{"formula": "ordered Ga0.5Al0.5P", "sg": "R3m", "xc": "PBEsol", "volume [Å³/atom]": 21}
{"formula": "aurous iodide", "sg": "P42/ncm", "xc": "GW (G0W0 from PBE)", "calculated lowest direct band-gap energy E_dir [eV]": 2.545}
{"formula": "Al2AsP", "sg": "R3m", "case": "+1% biaxial strain in the (11-20) plane", "xc": "PBE0", "calculated lowest direct band-gap energy E_dir [eV]": 3.582}
{"formula": "lutetium nickel borocarbide", "sg": "I4/mmm", "case": "-0.5% isotropic strain within the (110) plane", "xc": "PBE", "density of states within about 0.2 eV of the Fermi energy [states/eV per atom]": 0.490, "E_strained − E_unstrained [meV atom⁻¹]": 0.656, "average in-plane normal stress (+ tensile, − compressive) [GPa]": -2.000}
{"formula": "titanium orthosilicate", "sg": "Pmma", "xc": "vdW-DF-cx", "remark": "doubtful", "average electron effective mass [m_e]": 1.30}
{"formula": "Ca3ZrTi2O9", "sg": "P4/mmm", "xc": "PBE0", "calculated electronic band gap [eV]": 3.8}
{"formula": "La2OSe2", "case": "freestanding sheet", "xc": "r2SCAN", "ionization potential (IP) [eV]": 4.9}
{"formula": "T2-phase sodium metaniobate", "experiment": "NaNbO3 (Pbcm): smallest direct gap = 4.45 eV (295 K, spectroscopic ellipsometry)", "xc": "mBJ", "calculated lowest direct band-gap energy E_dir [eV]": 2.803}